| Crystal | Symmetry | System | Functional | Remark | Result | lab value |
|---|---|---|---|---|---|---|
| 4H-SiC | P63mc | started as P63mc (form 1) | rev-vdW-DF2 | - | compression modulus 215 GPa | bulk modulus 220 GPa (4H, 300 K) |
| TiSiC$_{2}$ | P6$_{3}$mc | uniaxial [0001] strain of -3% | LAK | - | mean atomic volume 11.7 Å^3/atom | - |
| RbMnHfF$_{7}$ | Cmcm | - | PBE+U | - | E$_{form}$ -3.66 eV/atom | - |
| Na$_{2}$H$_{3}$CO$_{4}$F | P2$_{1}$/m | -2% (010) biaxial strain | SevenNet-0 (machine-learned potential) | - | mean atomic volume 10.1 Å^3/atom | - |
| Ga3PAsSb | Imm2 | - | revPBE+D3(BJ) | - | softest optical mode frequency at q = 0 (negative if unstable) 56.69 cm-1 | - |
| TaNb$_{3}$CN$_{3}$ | R3m | - | PBEsol | doubtful: it includes the strain energy of another functional's geometry | E$_{form}$ -1.21 eV/atom | - |
| indium monobismuthide | P4/nmm | - | r²SCAN | - | mean atomic volume 31.4 Å^3/atom | volume 29.88 Å³/atom (diffraction) |
| Sr$_{2}$VMoO$_{6}$ | Fm$\bar{3}$m | - | PBEsol | not the ground state; doubtful | Poisson's ratio (Hill) 0.281; longitudinal acoustic velocity (polycrystalline average) 7.526 km/s; polycrystalline shear wave velocity 4.156 km/s; elastic Debye temperature θ$_{D}$ 607.6 K | - |
| ordered AsSbS$_{1.5}$Te$_{1.5}$ | C2/m | - | LDA | doubtful: it includes the strain energy of another functional's geometry | E$_{form}$ -0.14 eV/atom | - |
| AlIn3O6 | Cm | - | PBE | - | hole effective mass m$_{h}$* harmonically averaged over directions 1.522 m₀ | - |
| InGa3Al2P6 | P-4m2 | -2% biaxial strain in the (110) plane | PET-OMat-S (machine-learned potential) | - | energy difference ΔE with respect to the unstrained lattice 6.681 meV per atom; average in-plane normal stress (+ tensile, − compressive) -2.526 GPa | - |
| ordered Mg$_{0.5}$Cd$_{0.5}$SnS$_{2}$ | Cmmm | at p = 4 GPa | PBE | - | density of electronic states g(E) within roughly 0.2 eV on either side of the Fermi level 0.152 states/eV per atom | - |